| crystal | space group | method | remark | result | experiment |
|---|---|---|---|---|---|
| C₆H₅ClIN | P2₁2₁2₁, No. 19 | r2SCAN+rVV10 shifted to the HSE06 gap | - | energy at which direct absorption first reaches 1 per micrometre 4.04 eV; calculated offset of the absorption onset above the band gap 0.03 eV; energy at which direct absorption first reaches 10 per micrometre 4.23 eV; linear absorption coefficient (direct transitions, 589 nm) 0.00 per μm; ideal solar cell efficiency for a 0.5 μm thick absorber with direct absorption only 0.0 % | - |
| HfNbZn₆ | P4/mmm, No. 123 | r2SCAN | - | intensity reflection coefficient at 450 nm 42 %; intensity reflection coefficient at 550 nm 39 %; intensity reflection coefficient at 633 nm 46 %; intensity reflection coefficient at 650 nm 48 % | - |
| AgCrSe₂ (silver chromium diselenide) | P6₃/mmc, No. 194 | r2SCAN | - | bulk modulus B 63 GPa | AgCrSe2 (R3m): bulk modulus = 57.8 GPa (roughly, at room temperature, from ultrasonic speeds of sound) |
| Y₃Mg₂Ga | P3̄m1, No. 164 | r2SCAN | metallic, and in good metals electrons carry most of the heat | Pugh ratio (K/G) 1.54; longitudinal speed of sound 4.82 km s⁻¹; transverse wave speed cT 2.84 km s⁻¹; mean sound velocity vm 3.15 km s⁻¹; Debye temperature TD 318 K; κph,min 0.67 W/m-K | - |
| C₄H₅LiO₂ | C2/c, No. 15 | r2SCAN+rVV10 | - | electron effective mass m* 6.40 m_e | - |
| ordered MnFe₂Ge₀.₅Si₀.₅ | R3̄m, No. 166 | r2SCAN | - | number of electrons in occupied 4p states per Ge atom 3.4; germanium 4p band centre (filled states only, Fermi level at zero) -4.58 eV; number of electrons in occupied 3p states per Si atom 3.3; silicon 3p band centre (filled states only, Fermi level at zero) -4.58 eV | - |
| Ba7Ti2Nb4O21 | R-3m | r2SCAN | - | shortest Nb–O bond length 1.84 angstrom; shortest Ti–O bond length 1.85 angstrom; shortest Ba–O bond length 2.69 angstrom | - |
| Sc3MgAg2 | P4/mmm | r2SCAN | - | average Bader volume per Sc atom 14.0 Å^3; average Bader volume per Mg atom 23.3 Å^3; average Bader volume per Ag atom 30.6 Å^3 | - |
| Ti₂NbN₃ | Immm, No. 71 | r2SCAN | - | imaginary dielectric function ε2 (interband only) at 0.5 eV 129; imaginary dielectric function ε2 (interband only) at 0.75 eV 52; imaginary dielectric function ε2 (interband only) at 1 eV 21; imaginary dielectric function ε2 (interband only) at 1.25 eV 12; imaginary dielectric function ε2 (interband only) at 1.5 eV 8.1; imaginary dielectric function ε2 (interband only) at 2 eV 3.8 | - |
| Rb₃Mg₂USe₆ | C2/m, No. 12 | HSE06 | - | calculated band gap 2.27 eV | - |
| InHf4S8 | R-3m | r2SCAN+rVV10 | - | imaginary dielectric function ε2 (interband only) at 0.5 eV 2.8; imaginary dielectric function ε2 (interband only) at 0.75 eV 0.48; imaginary dielectric function ε2 (interband only) at 1 eV 0.50; imaginary dielectric function ε2 (interband only) at 1.25 eV 0.77; imaginary dielectric function ε2 (interband only) at 1.5 eV 1.1; imaginary dielectric function ε2 (interband only) at 2 eV 2.0 | - |
| La₄TaN₅ | I4, No. 79 | r2SCAN | - | Re(ε) at 633 nm 3.0; optical dielectric constant (imaginary part, 633 nm) 2.3 | - |
| CaYZn2 | P4/mmm | r2SCAN | - | N(EF) 0.48 per eV per atom | - |
| NiGa₂Cl₈ | C2/c, No. 15 | r2SCAN+U+rVV10 | - | average Bader volume per Ni atom 10.2 Å^3; average Bader volume per Ga atom 10.9 Å^3; average Bader volume per Cl atom 29.6 Å^3 | - |
| Ca₂Sn₃ | P4/mbm, No. 127 | r2SCAN | - | bare intraband plasma frequency ħω_p 4.18 eV; lowest unscreened intraband plasma energy over electric-field directions 3.36 eV; lowest plasmon excitation energy 12.33 eV; plasmonic figure of merit −ε′/ε″ at 633 nm 0.40; αs (opaque sample) 42 %; visible light transmittance of a 10 nm film 29 % | - |
| BaYNiS₃ | Cmcm, No. 63 | r2SCAN | - | magnetic moment 0.00 μ_B/atom | - |
| RhPtAs | F4̄3m, No. 216 | r2SCAN | - | shortest Pt–As bond length 2.50 angstrom; shortest Rh–As bond length 2.50 angstrom | - |
| ZrIrSi₂ | Cmcm, No. 63 | r2SCAN | - | imaginary dielectric function ε2 (interband only) at 3 eV 14; imaginary dielectric function ε2 (interband only) at 5 eV 11 | - |
| PbAc₃Ga₅O₁₄ | P321, No. 150 | r2SCAN | - | effective hole mass parallel to the ab plane 3.0 m_e; c-axis hole effective mass 10 m_e | - |
| Ni₆Ge₂B | P6̄2m, No. 189 | r2SCAN | - | formation enthalpy -0.28 eV/atom | - |
| Na₂Co(HPO₃)₂ | P2₁2₁2₁, No. 19 | r2SCAN+U | - | mean Bader charge on sodium atoms 0.90 e; mean Bader charge on cobalt atoms 1.48 e; mean Bader charge on hydrogen atoms -0.61 e; mean Bader charge on phosphorus atoms 3.67 e; mean Bader charge on oxygen atoms -1.57 e | - |
| C₄H₁₀CaN₂O₁₀ | C2/c, No. 15 | r2SCAN+rVV10 | - | average volume per atom 9.0 Å³/atom | volume = 9.79 Å³/atom (293 K, diffraction) |
| LaZn₃Al | Cmme, No. 67 | r2SCAN | - | formation enthalpy -0.44 eV/atom | - |
| Y₃RhZn₈ | R3m, No. 160 | r2SCAN | - | Drude plasma frequency 2.72 eV; √⟨v_F²⟩ 3.44 ×10⁵ m/s; ρ·λ 24.9 ×10⁻¹⁶ Ω m²; minimum unscreened plasma frequency 1.76 eV; maximum Drude plasma frequency 3.10 eV; product of bulk resistivity and mean free path (ρ0λ) along the optimal axis 19.7 ×10⁻¹⁶ Ω m² | - |